At the hybrid DFT (HSE06) level, BaSrZnAsSb (Pm) shows a formation energy of -1.0 eV/atom.

At the PET-OMat-S (machine-learned potential) level, Ni7Al (I4/mmm) shows a volume of 11 Å³/atom.

According to DFT (PBEsol), CdMg4SSe4 (I-4m2) has a shear modulus (Hill average) of 15.44 GPa, a Young's modulus (Hill average) of 42.01 GPa, an elastic constant C11 of 76.47 GPa, an elastic constant C12 of 31.11 GPa and an elastic constant C13 of 44.49 GPa.

At the GFN1-xTB (tight binding) level, GeSi3 (Cmcm) shows a volume of 23 Å³/atom.

According to DFT (r2SCAN), FrAgCu2TeSe (Cm) (1:1 superlattice) has a mean distance from Se to its 3 nearest neighbours of 2.377 Å and a mean distance from Te to its 3 nearest neighbours of 2.531 Å.

At the MACE-MPA-0 (machine-learned potential) level, Hf4TaW3Si4 (I-42m) shows a volume of 17 Å³/atom.

At the SCAN+rVV10 level, Sn2Ge2SSe3 (R3m) (+1.5% uniaxial strain along [11-20], other dimensions held) shows a calculated smallest direct gap of 0.437 eV.

At the DFT (PBEsol) level, Ge5Si2C (Cmm2) (at 16 GPa) shows a lowest optical phonon at the zone centre (negative if imaginary) of 52.29 cm⁻¹.

At the DFT (PBEsol) level, CdHg2SnTe4 (I-4) (using the CdHg2ZnTe4 cell parameters) (remark: without LO-TO splitting) shows a highest zone-center phonon of 174 cm-1.

According to GFN1-xTB (tight binding), GeSiC (P3m1) (at 9 GPa) has a volume of 14 Å³/atom.

At the rMS-RPBEl level, TaNbC2 (P-6m2) shows a formation energy of -0.4 eV/atom.

At the DFT (LDA) level, InBSb2 (C222) shows a density of states within about 0.2 eV of the Fermi level of 0.484 states/eV per atom and a mean Fermi velocity of 7.507 10⁵ m/s.

At the r²SCANh level, Ga2SeS (P3m1) (+1.5% [1-100] uniaxial strain) shows a calculated smallest direct gap of 2.191 eV.

According to SevenNet-0 (machine-learned potential), TbFCl2 (C2/c) has a volume of 21 Å³/atom.

According to hybrid DFT (HSE06), Y3AgGa2 (P4/mmm) has a formation energy of -0.6 eV/atom.

At the DFT (r2SCAN) level, LaGe (Pnma) shows a density of 6.502 g/cm³, a mean distance to the nearest neighbour of 2.935 Å, a lattice constant a of 8.533 Å, a lattice constant b of 4.136 Å, a lattice constant c of 6.123 Å and a mean distance from the La site to its 7 nearest neighbours of 3.244 Å. As measured, it has a = 8.488, b = 4.128, c = 6.122 Å (on the paper's own axes).